Nb3Ru (space group Fm-3m); r²SCAN (remark: doubtful: differences from other cells or methods may come from unequal k-meshes, smearings or other settings; without LO-TO splitting); highest zone-center phonon frequency 232 cm-1
Pb$_2$HgSn$_3$Se$_6$ (space group C2/m); r²SCAN (remark: doubtful: the gap is so narrow that the bands may be inverted); hole mass (harmonic mean over directions) 0.335 m_e
AgAlTe2 (space group I-42d), -0.8% biaxial strain in the (110) plane; AM05; energy relative to the unstrained cell 0.975 meV/atom; mean in-plane stress, positive in tension -0.634 GPa
LaGaSeS (space group Pm); MACE-MPA-0 (machine-learned potential) (remark: without LO-TO splitting); highest zone-center phonon frequency 205 cm-1
CaRhZn$_2$ (space group R3m), constrained to the CaAgZn$_2$ lattice; r²SCAN; density of states within about 0.2 eV of the Fermi level 0.519 states/eV per atom; mean Fermi velocity 4.816 10⁵ m/s; Drude plasma energy (mean over directions) 4.856 eV; Drude plasma energy (in the basal plane) 5.521 eV; Drude plasma energy (along c) 3.127 eV; resistivity times mean free path, ρλ (mean over directions) 13.88 10⁻¹⁶ Ω m²
Sb3AsO4F4 (space group P1); rev-vdW-DF2 (remark: doubtful: it includes the strain energy of another functional's geometry); energy of mixing from AsOF and SbOF in the P21 structure 6.344 meV/atom
Sr$_2$RuAlO$_6$ (space group Fm$\bar{3}$m); HSE (remark: not the ground state); net magnetic moment 0.30 μB/atom
half-Heusler ScPdSb (space group F$\bar{4}$3m); WC; calculated band gap 0.28 eV; vs experimental value: band gap 0.23 eV